Computed values

* ReMo2S5Te in Cm: rVV10 calculated band-gap energy 0.00 eV
* zirconium(IV) oxide (ZrO2) in P4_2/nmc, No. 137, uniaxial strain ∥ [100]: +1%: hybrid DFT (HSE06) calculated direct gap Eg,dir 5.752 eV [experiment: ZrO2 (tetragonal, P42/nmc): smallest direct gap = 5.87 eV (film, nanostructure, 5 nm layers in Al2O3 nanolaminate, Al2O3 absorption subtracted, optical transmission and reflection)]
* RuNiAl2 in Cmmm: DFT (PBEsol) electrical resistivity at 300 K 7.5 uOhm cm
* lithium azide (LiN3) in R-3m, No. 166: hybrid DFT (HSE06) calculated band-gap energy 5.13 eV
* strontium monoxide (SrO) in P6_3/mmc, No. 194, with the lattice vectors of BaO: hybrid DFT (HSE06) calculated band-gap energy 3.27 eV [experiment: unstrained SrO (Fm-3m): band gap = 5.8 eV]
* MoSbBi in I4/mmm, +1% biaxial strain in the (001) plane: HSE06+D3(BJ) electronic density of states near the Fermi level (within about 0.2 eV) 0.457 states/eV per atom
* B5N2P2As in I-4m2, at 7.5 GPa: GFN1-xTB (tight binding) lowest Γ-point phonon frequency excluding acoustic modes (imaginary reported as negative) 170.4 cm-1
* KNaHgTe2 in I-4m2: vdW-DF3-opt1 (remark: without LO-TO splitting) highest Γ-point phonon frequency 200 cm-1
* Ga2BP3 in I-4m2, No. 119: hybrid DFT (HSE06) calculated band-gap energy 1.45 eV
* SrPdCu4 in P-6m2, No. 187: optB86b-vdW formation energy from the elements -0.21 eV atom⁻¹
* ordered In0.5Al0.5MoO4 in P-3m1, No. 164, under biaxial strain of +1% in the (0001) plane: DFT (PBEsol) lowest Γ-point phonon frequency excluding acoustic modes (imaginary reported as negative) 25.54 cm-1, mean electronic dielectric constant ε∞ 3.681, long-wavelength index of refraction (isotropic average) 1.919, signed birefringence (nε − nω) -0.105
* AuGaSe2 in R-3m, No. 166: hybrid DFT (HSE06) formation energy from the elements -0.37 eV atom⁻¹
* ordered Ba5Sb0.5P3.5 in C2, No. 5: DFT (PBEsol) (remark: doubtful) mean electronic dielectric constant ε∞ 10.63, long-wavelength index of refraction (isotropic average) 3.260
* Ba2SrLu4O9 in R3, No. 146: mBEEF directionally averaged hole effective mass (harmonic mean) 1.175 m_0, energy of mixing ΔE_mix (reference states: Ba3Lu4O9 and Sr3Lu4O9, both in space group R3) -9.960 meV/atom
* rutile-type iridium(IV) oxide, uniaxial strain ∥ [100]: -2%: OFR2 atomic volume 10.7 A^3/atom [experiment: unstrained IrO2 (P42/mnm): volume = 10.68 Å³/atom (diffraction)]
* Sn3Ge3Se2Te4 in Cm, at 6 GPa: hybrid DFT (HSE06) calculated band-gap energy 0.22 eV